First-principles data

At the HSE06 level, rock-salt GaTe (at 2 GPa) shows a calculated band gap of 0.00 eV. In experiments on GaTe (C2/m) at ambient pressure, the band gap is 1.65 eV (room-temperature photoluminescence peak). According to HSE06, Au<sub>3</sub>I<sub>2</sub>ClBr<sub>6</sub> in C2/m has a calculated band gap of 0.00 eV. According to HSE12s, ordered Cu<sub>2</sub>CdSi<sub>0.5</sub>Ge<sub>0.5</sub>S<sub>4</sub> in Amm2 has a calculated band gap of 2.16 eV. According to r2SCAN, In3S4 in Fd-3m (+2% biaxial strain in the (001) plane, other dimensions held) has a calculated band gap of 0.00 eV. According to WC, Ta<sub>2</sub>CrFe in Fm-3m has a calculated band gap of 0.00 eV. According to LDA, CuCoSe<sub>2</sub> in P-4m2 (on the lattice of MnCoSe2) has a calculated band gap of 0.00 eV. According to HSE06+D3(BJ), HfTaSnTe<sub>6</sub> in P3m1 (+1% uniaxial strain along [11-20]) has a calculated band gap of 0.00 eV. At the LDA level, RbBe<sub>4</sub>As<sub>3</sub> in P4/mmm shows a calculated band gap of 0.31 eV. According to PBEsol, Pb4SSeTe2 in Fmmm has a calculated band gap of 0.16 eV. At the HSE06 level, AgAlSiTe<sub>4</sub> in I-4 (+2.4% uniaxial strain along [001]) shows a calculated band gap of 1.96 eV. At the LAK level, SrCaS2O8 in R-3 (-0.8% uniaxial strain along [0001]) shows a calculated band gap of 6.87 eV. According to HSE06+D3, C<sub>6</sub>Al<sub>2</sub>Cl<sub>10</sub>N<sub>2</sub>S<sub>4</sub> in P-1 (-2% uniaxial strain along [001]) has a calculated band gap of 1.49 eV. According to PBEsol, TiHg in P4/nmm has a calculated band gap of 0.00 eV. At the r2SCAN level, Mg<sub>3</sub>Be<sub>2</sub>Se<sub>4</sub>Te in R3m shows a calculated band gap of 1.77 eV. At the r2SCAN level, Hg5SSeTe3 in R3m (+0.8% biaxial strain in the (0001) plane) shows a calculated band gap of 0.00 eV. According to HISS, SrTiH<sub>4</sub> in R-3m has a calculated band gap of 0.00 eV.